Compound	Space group	System	observed	Functional	Volume per atom [Å³ per atom]
germanium(IV) fluoride	I-43m, No. 217	at p = 2 GPa	GeF4 (I-43m) at ambient pressure: volume 16.50 Å³/atom (diffraction)	PBEsol+D3	13.8
AgYSSe	Cmm2, No. 35	-	-	r2SCAN+SOC	23.2
GaScNa₂S₄	I-4, No. 82	-	-	LDA	23.2
PtPdW	Cmcm, No. 63	biaxially strained by +3.6% in the (100) plane	-	HSE	15.6
w-boron nitride	P6₃mc, No. 186	-	BN (F-43m): volume 5.91 Å³/atom (diffraction)	GGA-PBEsol	5.9
YCuSe2	C2/m	-	-	LDA	21.5
GeSi₅	I-4m2, No. 119	-1.6% uniaxial deformation along [001]	-	Tersoff (force field)	20.3
Al₃RhMg₂	R-3m, No. 166	-	-	r²SCAN	16.6
ZnNi₄Zr	F-43m, No. 216	-	-	r²SCAN	12.6
ZrLi₂KCsSe₄	P2, No. 3	-1% uniaxial deformation along [100]	-	PET-MAD-S 1.6 (machine-learned potential)	30.8
Na2ScO6Br	R-3	-	-	rVV10	11.4
CdZr₂Sc₂	I4/mmm, No. 139	-	-	MACE-MPA-0 (machine-learned potential)	23.0
Al₄Ni₃Cu	Cmmm, No. 65	-	-	LDA	11.7
Zr₂CO	R3m, No. 160	-	-	PET-OMAD-S (machine-learned potential)	12.5
ZnHf₂N	R-3m, No. 166	-	-	r2SCAN+D3(BJ)-ATM	15.2
Mg₄SSe₃	Pmmm, No. 47	-	-	HSE	19.7
Cs₂GeCl₅Br	I4mm, No. 107	+1.6% uniaxial deformation along [110]	-	PBEsol+D3	28.4
Ga₂Ti₆C	P-62m, No. 189	-	-	MACE-MPA-0 (machine-learned potential)	14.6
Mo₄W	C2/m, No. 12	-	-	r²SCAN	15.7
ZrTeH₂	R-3m, No. 166	-	-	rVV10	15.3
AlGa₄In₂P₇	Imm2, No. 44	-	-	GFN1-xTB (tight binding)	23.1
Zn₂Hg₂S₃Te	P3m1, No. 156	-	-	GGA-PBEsol	24.2
ilmenite-type LN	-	biaxially strained by -2% in the (11-20) plane	unstrained LiNbO3 (R-3): volume 11.26 Å³/atom (diffraction)	optB88-vdW	11.0
ThCr2Si2-type Co₂SrSi₂	I4/mmm, No. 139	biaxially strained by -1% in the (001) plane	-	HSE	16.2
InNaLi₂Cl₆	R3, No. 146	-	-	MACE-MPA-0 (machine-learned potential)	22.8
SnAg₂Cu	I4/mmm, No. 139	-	-	LDA	16.2
Al₂ScB₂N₅	Imm2, No. 44	-	-	PET-OMat-S (machine-learned potential)	9.2
Hg₆S₃Se₂Te	P31m, No. 157	-	-	Stillinger-Weber (force field)	27.4
In₃BAl₂Sb₆	Pmm2, No. 25	-	-	SevenNet-0 (machine-learned potential)	30.8
Pt₂SrBaGe₆	Amm2, No. 38	-0.5% uniaxial deformation along [001]	-	GGA-PBEsol	20.6
Rb6Te2SeS	P3	-	-	PET-MAD-S 1.6 (machine-learned potential)	41.3
Cd2Ge2AsP3	C2	-1% uniaxial strain along [100]	-	r²SCAN	23.0